{"formula": "L12 Fe3Pt", "sg": "Pm-3m", "xc": "DFT (PBE)", "volume [Å^3/atom]": 13.0, "experiment": "volume 12.97 Å³/atom (diffraction)"}
{"formula": "cubic NiCuPt", "sg": "F-43m", "xc": "EAM (force field)", "volume [Å^3/atom]": 13.7}
{"formula": "trigonal AlGaAs2", "sg": "P3m1", "xc": "HSEsol", "calculated min. direct gap [eV]": 1.469}
{"formula": "C15 LaPt2", "sg": "Fd-3m", "xc": "DFT (PBEsol)", "electronic density of states near the Fermi level (within about 0.2 eV) [states/eV per atom]": 0.373, "modulus of rigidity (Hill average) [GPa]": 72.47, "isotropic Young's modulus in the Voigt–Reuss–Hill (VRH) scheme [GPa]": 189.8, "C11 [GPa]": 240.1, "C12 [GPa]": 128.6, "C44 [GPa]": 86.36}
{"formula": "rhombohedral GaInNAs", "sg": "R3m", "case": "under biaxial strain of +2% in the (11-20) plane, other dimensions fixed", "xc": "DFT (PBEsol)", "remark": "doubtful", "strain energy Es [meV/atom]": 7.085}
{"formula": "NaCl-type scandium phosphide", "xc": "DFT (PBEsol)", "E_form [eV atom⁻¹]": -1.56, "experiment": "formation enthalpy -343 kJ/mol (298 K, Knudsen effusion at 1767-2209 K)"}
{"formula": "rhombohedral Cr2O3 (chromia)", "sg": "R-3c", "case": "at 5 gigapascals", "xc": "DFT (PBE)", "(V − V0)/V0 [%]": -2.257}
{"formula": "tetragonal MnNd2BaS5", "sg": "I4/mcm", "xc": "DFT (PBE)", "E_form [eV atom⁻¹]": -2.05}
{"formula": "moncheite (platinum ditelluride)", "case": "cell parameters taken from VTe2", "xc": "DFT (LDA)", "electronic density of states near the Fermi level (within about 0.2 eV) [states/eV per atom]": 0.675}
{"formula": "PbFe2SnO6", "sg": "R3", "case": "-2.4% uniaxial strain along [0001]", "xc": "PBE+U", "magnetization M [μB per atom]": 0.00}
{"formula": "monoclinic CrW3P8", "sg": "Cm", "xc": "DFT (PBE)", "maximum site-projected spin moment [μB]": 0.000}
{"formula": "trigonal ZnSiN2 (zinc silicon nitride)", "sg": "P3m1", "xc": "SevenNet-l3i5 (machine-learned potential)", "E_form [eV atom⁻¹]": -0.50}
{"formula": "TiMoMn2", "sg": "Fm-3m", "xc": "PET-OMat-S (machine-learned potential)", "longitudinal acoustic velocity (polycrystalline average) [km s⁻¹]": 6.626, "transverse sound velocity vt of the polycrystalline aggregate [km s⁻¹]": 3.538, "Debye temperature from elastic constants [K]": 498.6}
{"formula": "AgThCuS3", "sg": "Cmcm", "case": "on the lattice of KThCuS3", "xc": "DFT (r2SCAN)", "electron band mass [m₀]": 1.14}
{"formula": "Rh", "sg": "Fm-3m", "xc": "DFT (PBEsol)", "C44 [GPa]": 213.6, "temperature of fusion (T_fus) [K]": 2172, "ν (Hill average)": 0.253, "longitudinal acoustic velocity (polycrystalline average) [km s⁻¹]": 6.481, "transverse sound velocity vt of the polycrystalline aggregate [km s⁻¹]": 3.728, "Debye temperature from elastic constants [K]": 517.8, "experiment": "C44 184 GPa (single crystal), melting point 2236 K (temperature on IPTS-68 scale), Poisson's ratio 0.26 (fcc, 293 K), longitudinal speed of sound 6190 m/s (fcc, 293 K), transverse speed of sound 3.64 km/s (polycrystal), Debye temperature 512 K (compiled low-temperature limit)"}
{"formula": "hexagonal LaLi4Rb", "sg": "P6/mmm", "xc": "DFT (PBEsol)", "remark": "doubtful", "lowest optical phonon frequency at Γ (imaginary shown as negative) [cm-1]": -49.68}
{"formula": "hexagonal MnSb (manganese antimonide)", "sg": "P6_3/mmc", "xc": "DFT (PBE)", "remark": "doubtful", "mean carrier speed at the Fermi energy [10⁵ m/s]": 4.353}
{"formula": "monoclinic Ge4ScBi3Te10", "sg": "Pm", "case": "under biaxial strain of +1.5% in the (001) plane, other dimensions fixed", "xc": "DFT (r2SCAN)", "⟨dNN⟩ [Å]": 2.844, "distance from bismuth to the closest atom in its first coordination shell [Å]": 2.917, "largest Bi–ligand distance in the first coordination shell [Å]": 3.662}
{"formula": "TiNiGe", "sg": "Pnma", "xc": "DFT (PBE)", "E_form [eV atom⁻¹]": -0.68}
{"formula": "orthorhombic WNbCN", "sg": "Pmm2", "case": "under biaxial strain of -4.5% in the (010) plane, other dimensions fixed", "xc": "DFT (PBEsol)", "lowest optical phonon frequency at Γ (imaginary shown as negative) [cm-1]": 222.9}
{"formula": "Zr2HfO6", "sg": "P-3m1", "xc": "LAK", "electron band mass [m₀]": 1.00}
{"formula": "tetragonal CdGeO2", "sg": "P4mm", "xc": "r2SCAN+rVV10", "calculated bandgap [eV]": 0.73}
{"formula": "K5CuSe3", "sg": "P-62m", "case": "on the lattice of K5NaSe3", "xc": "DFT (r2SCAN)", "⟨dNN⟩ [Å]": 2.911, "mean Cu-site bond distance (CN = 3) [Å]": 2.447}
{"formula": "monoclinic VTiHf2O8", "sg": "Cm", "xc": "PBE0", "calculated bandgap [eV]": 3.53}